Computed values

formula  symmetry  experimental value  method  remark  result
NiVO4  C2/c  -  r²SCAN+U  -  calculated Eg^dir 0.73 eV
cubic Rb2NiF6  Fm-3m  -  HSE06  -  calculated Eg^dir 4.69 eV
monoclinic perovskite BiScO3  -  -  r²SCANh  -  calculated Eg^dir 4.11 eV; calculated fundamental gap including spin–orbit effects 3.67 eV; crystal density 7.31 g/cm^3; signed distance to the hull of all other phases (positive above) 27 meV/atom
triclinic KZrF5  P-1  -  PBE0  -  calculated Eg^dir 8.94 eV; calculated fundamental gap including spin–orbit effects 8.94 eV; crystal density 3.83 g/cm^3; signed distance to the hull of all other phases (positive above) -23 meV/atom
tetragonal BeCdSn2Sb4  I-42m  -  HSE06  -  calculated Eg^dir 0.37 eV
triclinic CaGa2Ge2O8  P-1  -  HSE06  -  calculated Eg^dir 5.13 eV; calculated fundamental gap including spin–orbit effects 5.13 eV
orthorhombic Hg(OH)F  P212121  -  HSE06  -  calculated Eg^dir 3.40 eV; crystal density 7.28 g/cm^3; signed distance to the hull of all other phases (positive above) -47 meV/atom
orthorhombic Li2(OH)I  Pnma  -  HSE06+D3  -  calculated Eg^dir 5.73 eV; crystal density 2.98 g/cm^3; signed distance to the hull of all other phases (positive above) 8 meV/atom
monoclinic SrLaMnSbO6  Pc  -  HSE06  -  calculated Eg^dir 3.01 eV
C5A3 (Ca5Al6O14)  -  -  HSE06  -  calculated Eg^dir 6.00 eV
trigonal Tm2O2(CN2)  P-3m1  -  HSE06  4f levels left out  calculated Eg^dir 5.27 eV
ZnTe  -  band gap = 2.25 eV (cubic, 300 K), band gap = 2.26 eV  HSE06  -  calculated Eg^dir 2.24 eV; calculated fundamental gap including spin–orbit effects 1.93 eV